First-principles data

Formula; Space group; Case; observed; Theory; Remark; Result
orthorhombic Zr₆C₂O; Pnnm; -; -; r2SCAN; -; "G-modulus 71 GPa; E 184 GPa"
face-centered cubic Sr; -; (100) surface; Sr (Fm-3m): work function = 2.59 eV (experimental value quoted from Michaelson's 1977 compilation); r2SCAN+rVV10; -; WF 2.60 eV
monoclinic Ba₈In₈O₁₉; Cm; (11-1) surface; -; r2SCAN; -; surface energy σ 0.98 J m-2
aluminate sodalite Sr₄Al₆O₁₂S; -; -; -; an estimate of Ce³⁺'s light (PBEsol ΔSCF and a learned potential's force constants); -; "estimated Ce³⁺ Stokes shift 0.09 eV; predicted full width at half maximum of each of the two Ce³⁺ emission sub-bands at 300 K 122 meV"
Hf4ZrN5; I4/m; (310) surface; -; BEEF-vdW, on RPBE's structures; -; BEEF-vdW oxygen adsorption energy E_ads -1.49 eV
orthorhombic Zr₃PbO; Cmcm; Si interstitial (Siᵢ); -; r2SCAN; -; difference in total cell magnetic moment (with minus without one interstitial Si atom) 0.00 Bohr magnetons
tetragonal Mg₂CdZn₂Se₅; I-4m2; -; -; r2SCAN+rVV10; -; magnetic moment 0.00 μB/atom
hexagonal Sc₃SbN₂; P6₃/mmc; -; -; r2SCAN+rVV10; -; magnetic moment 0.00 μB/atom
cubic PbSn₇; P-43m; (111) surface; -; r2SCAN; -; surface energy σ 0.65 J m-2
tetragonal BaGaAlSe₄; P4/nbm; -; -; DD-RSH-CAM with spin-orbit coupling; -; theoretical difference between the lowest direct and fundamental band gaps (E_dir − Eg) in DD-RSH-CAM 0.32 eV
monoclinic BaSb₂; P2₁/m; (001) surface; -; r2SCAN+rVV10; -; WF 3.35 eV
cubic Y₁₆Rh₁₅Cd; Fm-3m; -; -; r2SCAN; -; formation energy per atom -0.83 eV/atom
alpha-Bi2O3; P21/c; (010) surface; -; HSE06, as a correction to r2SCAN+rVV10; -; "HSE06-calculated ionization energy (IE) 5.58 eV; EA (HSE06, most stable surface) 2.31 eV"
tetragonal V₇Si; I4/mmm; -; -; r2SCAN; 30% if the elements aren't told apart; percentage area of the main crystallographic form in the equilibrium habit 16 %
Ag2HgGeTe2S2; C2; interstitial H; -; a hydrogen-like model (on r2SCAN+rVV10's band mass); a hydrogen-like estimate; "donor ionisation energy EC − ED calculated with HSE06 0.01 eV; HSE06 depth of the defect's deepest level from the nearer band edge 0.01 eV"
tetragonal Fe₄Ir; I4/m; -; -; r2SCAN; -; "calculated density 11.09 g cm⁻³; E_compound − E_competing phases 5 meV per atom; cohesive energy 5.29 eV/atom; DOS(EF) 0.43 per eV per atom"
tetragonal LaThSb₂Te₂; P4/nmm; -; -; r2SCAN+rVV10; -; formation energy per atom -1.40 eV/atom
monoclinic Cd(C₄H₃O₂N₂)Cl·H₂O; P2₁/c; -; -; r2SCAN+rVV10; -; formation energy per atom -0.62 eV/atom
monoclinic LiC₆O₅N₂H₅; P2₁/m; -; -; r2SCAN+D4; -; theoretical smallest direct gap 2.81 eV
wolframite-type MnMoO₄; -; -; -; r2SCAN+U; -; "elongation of the equilibrium crystal shape 1.126; Wulff shape flatness 1.41; percentage area of the main crystallographic form in the equilibrium habit 26 %; average surface energy γ_avg of the Wulff particle 0.65 J m-2; 5 nm particle formation energy -2.006 eV/atom; particle sphericity from the Wulff construction 0.90"
minium (Pb₃O₄); -; Ag interstitial (Agᵢ); -; the study of a defect (r2SCAN, against HSE06's band edges); -; "defect formation energy E_f (EF at midgap, most favorable chemical potentials) 0.63 eV; interstitial E_f at EF = Eg/2 (elemental chemical potential) 0.63 eV"
defect chalcopyrite HgGa₂S₄; I-4; (100) surface; -; r2SCAN; -; surface energy σ 0.46 J m-2
triclinic LaBN₂; P-1; (1-10) surface; -; HSE06, as a correction to r2SCAN+rVV10; about 0.4 eV less on a face of like energy; "ionisation energy (IE) of the most stable crystal face calculated with HSE06 4.77 eV; EA (HSE06) 1.56 eV"
tetragonal La₂Ni₄CuGe₃; P-4m2; -; -; r2SCAN; -; average volume per atom 16.8 Å³ per atom
trigonal ZnSb₄Te₇; P-3m1; -; -; vdW-DF3-opt2; -; magnetic moment 0.00 μB/atom
ilmenite-type LiTaO₃; -; -; LiTaO3 (R3c): volume = 10.57 Å³/atom (293 K, diffraction); HSE06; -; average volume per atom 11.3 Å³ per atom
AsTe; P-3m1; -; -; r2SCAN+D4; -; average volume per atom 26.9 Å³ per atom
Ca4ZnO5; R-3m; -; -; r2SCAN+rVV10, without spin-orbit coupling, over all directions; -; me* 0.68 mₑ
tetragonal Ag₂AlBS₄; I-4; -; -; r2SCAN+rVV10; -; average volume per atom 18.4 Å³ per atom
trigonal Ni₂Ga₃; P-3m1; (01-11) surface, slab: large; -; BEEF-vdW, on RPBE's structures; -; "BEEF-vdW hydrogen adsorption energy E_ads 0.07 eV; E_ads of CO (BEEF-vdW) -1.07 eV; ΔE_H* − ΔE_CO* (BEEF-vdW) 1.14 eV"
stannite Cu₂ZnSiTe₄; -; -; -; r2SCAN+rVV10; -; average volume per atom 26.2 Å³ per atom
Ag3MnF7; Cm; (010) surface; -; the study of adsorption in HSE06 (starting from r2SCAN+rVV10's structures); -; energy of adsorption of CO from the Heyd–Scuseria–Ernzerhof (HSE06) functional -0.93 eV